Calculated properties

In the lab, ZrN (Fm-3m) shows a plasma energy of 7.66 eV (film, 295 K, Drude-Lorentz fit to published optical spectra). With DFT (PBE), we obtain for rock-salt ZrN in #225 (-3% biaxial strain in the (001) plane, other dimensions held) an electronic density of states near the Fermi level (within about 0.2 eV) of 0.317 states/eV per atom, an average Fermi velocity of 10.39 10⁵ m/s, a polarization-averaged intraband plasma energy of 9.145 eV, a bare in-plane plasma frequency ωp,ab of 9.252 eV, an intraband plasma energy for polarisation parallel to the c axis of 8.929 eV and a direction-averaged resistivity scaling figure of merit (ρ0λ) of 6.402 10⁻¹⁶ Ω m².

With DFT-LDA, we obtain for Hf2TiC3 in #71 an electronic density of states near the Fermi level (within about 0.2 eV) of 0.147 states/eV per atom.

Calculations on CsCl-type RhAl (at 3 GPa) with DFT (PBEsol) yield an electronic density of states near the Fermi level (within about 0.2 eV) of 0.268 states/eV per atom, an average Fermi velocity of 5.168 10⁵ m/s, a GH of 105.7 GPa, a Young's modulus (Voigt–Reuss–Hill average) of 274.4 GPa, an elastic stiffness constant C11 of 334.5 GPa and an elastic stiffness constant C12 of 173.1 GPa.

Calculations on L10 AuCu with DFT-LDA yield an electronic density of states near the Fermi level (within about 0.2 eV) of 0.302 states/eV per atom, an average Fermi velocity of 10.89 10⁵ m/s, a polarization-averaged intraband plasma energy of 8.279 eV, a bare in-plane plasma frequency ωp,ab of 8.226 eV, an intraband plasma energy for polarisation parallel to the c axis of 8.384 eV and a direction-averaged resistivity scaling figure of merit (ρ0λ) of 8.240 10⁻¹⁶ Ω m².

Calculations on TaRhCo2 in #123 with WC yield an electronic density of states near the Fermi level (within about 0.2 eV) of 0.854 states/eV per atom and an average Fermi velocity of 3.059 10⁵ m/s.

With DFT (PBEsol), we obtain for ZrWC in #156 (on the lattice of TiWC) an electronic density of states near the Fermi level (within about 0.2 eV) of 0.663 states/eV per atom, an average Fermi velocity of 2.717 10⁵ m/s, a polarization-averaged intraband plasma energy of 3.769 eV, a bare in-plane plasma frequency ωp,ab of 3.935 eV, an intraband plasma energy for polarisation parallel to the c axis of 3.414 eV and a direction-averaged resistivity scaling figure of merit (ρ0λ) of 10.91 10⁻¹⁶ Ω m².

Calculations on antiperovskite MgCNi3 (-3% biaxial strain in the (001) plane) with DFT-LDA yield an electronic density of states near the Fermi level (within about 0.2 eV) of 0.802 states/eV per atom, a strain energy of 27.23 meV per atom and an average in-plane stress (tensile positive) of -14.71 GPa.

With r2SCAN meta-GGA, we obtain for Ti2RuAl in #123 (on the lattice of Ti2RuCu) an electronic density of states near the Fermi level (within about 0.2 eV) of 0.795 states/eV per atom, an average Fermi velocity of 2.544 10⁵ m/s, a GH of 77.52 GPa, a Young's modulus (Voigt–Reuss–Hill average) of 206.4 GPa, an elastic stiffness constant C11 of 312.4 GPa and an elastic stiffness constant C12 of 139.6 GPa.

Calculations on LaGa2 in #191 (on the lattice of YGa2) with optB88-vdW yield an electronic density of states near the Fermi level (within about 0.2 eV) of 0.632 states/eV per atom and an average Fermi velocity of 4.213 10⁵ m/s.

Calculations on CsHgBr3 in #221 (on the lattice of CsCdBr3) with PW91 (remark: doubtful) yield an electronic density of states near the Fermi level (within about 0.2 eV) of 0.103 states/eV per atom.

Calculations on NaAu2 in Fd-3m with DFT-LDA yield an electronic density of states near the Fermi level (within about 0.2 eV) of 0.228 states/eV per atom.

Calculations on NbMoSi4 in #65 with DFT (PBEsol) yield an electronic density of states near the Fermi level (within about 0.2 eV) of 0.289 states/eV per atom, a GH of 160.7 GPa, a Young's modulus (Voigt–Reuss–Hill average) of 380.3 GPa, a polarization-averaged intraband plasma energy of 3.984 eV, a direction-averaged resistivity scaling figure of merit (ρ0λ) of 17.40 10⁻¹⁶ Ω m² and a Voigt-Reuss-Hill Poisson ratio ν_VRH of 0.183.